First-principles data

Task: estimate the HSE06 hybrid DFT result for KSnAs (P63mc).
Answer: calculated least direct gap 0.83 eV and calculated band gap with spin-orbit coupling 0.76 eV
When it is measured, the band gap is 0.65 eV (powder, diffuse reflectance).

Q: What does r2SCAN meta-GGA give for the (1 1 1) facet of PrRhSi2 (Cmcm)?
A: The surface energy is 1.4 J/m2.

Q: What does r2SCAN meta-GGA give for HgP2 (P63/mmc)?
A: The distance from the electrons' edge to the other spin's is 0.00 eV, the electrons' distance to the next band at their edge is 0.88 eV, the holes' least distance to the next band, among the states near their edge is 0.55 eV, the hole mass in the lightest direction is 0.16 mₑ, the hole mass in the heaviest direction is 0.31 mₑ and the distance from the holes' edge to the other spin's is 0.00 eV.

Q: What does r²SCAN+rVV10 give for Ta3Cr3N (Fd-3m)?
A: The volume is 13 Å³/atom.